{"formula": "CdHg3Se4", "sg": "P-43m", "case": "-0.5% biaxial strain in the (001) plane", "xc": "PET-MAD-S 1.6 (machine-learned potential)", "volume [Å³/atom]": 29.5}
{"formula": "Sb₂AsPO₁₀", "sg": "C2", "case": "-2.25% uniaxial strain along [001]", "xc": "PET-OMAD-S (machine-learned potential)", "volume [Å³/atom]": 12.9}
{"formula": "In₃GaSe₃S", "sg": "P3m1", "xc": "PET-OMAD-S+D3(BJ) (machine-learned potential)", "volume [Å³/atom]": 25.6}
{"formula": "CuPt-ordered GaP₀.₅As₀.₅", "case": "+1% uniaxial strain along [11-20]", "xc": "MACE-MPA-0+D3(BJ) (machine-learned potential)", "volume [Å³/atom]": 21.6}
{"formula": "SnAs₂S₄", "sg": "Pnma", "xc": "PET-MAD-S 1.6 (machine-learned potential)", "volume [Å³/atom]": 23.9}
{"formula": "ordered Mg₀.₂Zn₀.₈O", "sg": "C2/m", "xc": "PET-OMAD-S (machine-learned potential)", "volume [Å³/atom]": 9.6}
{"formula": "Cr₂SeO₄F₂", "sg": "C2/c", "xc": "PBE+U", "volume [Å³/atom]": 13.7}
{"formula": "Zn₄CoGaO₇", "sg": "P6₃/mmc", "xc": "PBE+U", "volume [Å³/atom]": 11.7}
{"formula": "cubic perovskite SrNbO₃", "sg": "Pm3̄m", "case": "-2% uniaxial strain along [001]", "xc": "PET-OMAD-S (machine-learned potential)", "volume [Å³/atom]": 12.8, "observed": "unstrained SrNbO3 (Pnma): volume 13.07 Å³/atom (diffraction)"}
{"formula": "MgCd5S6", "sg": "P31m", "case": "+2% uniaxial strain along [0001]", "xc": "PET-OMat-S (machine-learned potential)", "volume [Å³/atom]": 25.8}
{"formula": "SrPbTi₂O₆", "sg": "Imm2", "case": "+3% uniaxial strain along [001]", "xc": "PBE", "volume [Å³/atom]": 12.9}
{"formula": "YGaAlN₃", "sg": "Cm", "xc": "PET-OMat-S (machine-learned potential)", "volume [Å³/atom]": 13.1}
{"formula": "ZrCo₆Ge₃Si₃", "sg": "P6̄m2", "case": "+0.8% uniaxial strain along [1-100]", "xc": "r2SCAN", "volume [Å³/atom]": 12.4}
{"formula": "Ca4Al2Mn2O11", "sg": "P4/mmm", "xc": "PET-OMat-S (machine-learned potential)", "remark": "not the ground state", "volume [Å³/atom]": 11.2}
{"formula": "Cd₂Zn₃SeTe₄", "sg": "R3m", "case": "at 2 GPa", "xc": "PBEsol", "volume [Å³/atom]": 28.2}
{"formula": "ordered Ga₀.₅In₀.₅N", "sg": "P4̄m2", "case": "at 1.5 GPa", "xc": "GFN1-xTB (tight binding)", "volume [Å³/atom]": 14.6}
{"formula": "AlB2-type yttrium disilicide", "xc": "PBE", "volume [Å³/atom]": 19.2, "observed": "volume 17.53 Å³/atom (diffraction)"}
{"formula": "Hf₂CSi", "sg": "Pmmn", "case": "at 3 GPa", "xc": "MACE-MPA-0 (machine-learned potential)", "volume [Å³/atom]": 15.3}
{"formula": "rock salt strontium telluride", "sg": "Fm3̄m", "xc": "PBEsol", "volume [Å³/atom]": 36.2}
{"formula": "rhodium metal", "xc": "PBE", "volume [Å³/atom]": 14.0, "observed": "volume 13.75 Å³/atom (diffraction)"}
{"formula": "In4Ga2PAs5", "sg": "C2", "xc": "SevenNet-0 (machine-learned potential)", "volume [Å³/atom]": 27.0}
{"formula": "LaPdIn₂", "sg": "Cmmm", "xc": "MACE-MPA-0 (machine-learned potential)", "remark": "doubtful: it relaxed to a cell whose proportions differ from the given one's by over 8%", "volume [Å³/atom]": 25.7, "observed": "LaPdIn2 (Cmcm): volume 23.24 Å³/atom (diffraction)"}
{"formula": "rock-salt TiC", "sg": "Fm-3m", "xc": "r2SCAN", "volume [Å³/atom]": 10.2, "observed": "volume 10.13 Å³/atom (diffraction)"}
{"formula": "Mg₂AsI", "sg": "R3m", "case": "+1.5% uniaxial strain along [11-20]", "xc": "PBEsol", "volume [Å³/atom]": 31.3}